PBEsol gives zinc-blende gallium arsenide in F-43m (sheared by +6.75% between the [001] and [110] axes) (remark: without LO-TO splitting) a highest optical phonon frequency at Γ of 270 cm⁻¹. Experiment gives unstrained GaAs (F-43m) a highest zone-centre phonon of 268.2 cm⁻¹ (far-infrared ellipsometry).
mBEEF predicts that HfPd5 in Cmmm has a DOS within ~0.2 eV of EF of 0.425 states/eV per atom.